DFT results

At the DFT-LDA level, β-lead(IV) oxide (+0.5% biaxial strain in the (110) plane) (remark: without LO-TO splitting) shows a top optical phonon of 649 cm⁻¹. In experiments on unstrained PbO2 (P42/mnm), the highest zone-centre phonon is 653 cm⁻¹ (Raman).
According to DFT (PBEsol), BaCuSbSe3 (P21/m) (remark: without LO-TO splitting) has a top optical phonon of 186 cm⁻¹.
At the DFT (PBEsol) level, YZrSnC (P-3m1) (remark: without LO-TO splitting) shows a top optical phonon of 525 cm⁻¹.
According to DFT (PBEsol), Rb2TaNbO6 (R3m) (remark: without LO-TO splitting) has a top optical phonon of 862 cm⁻¹.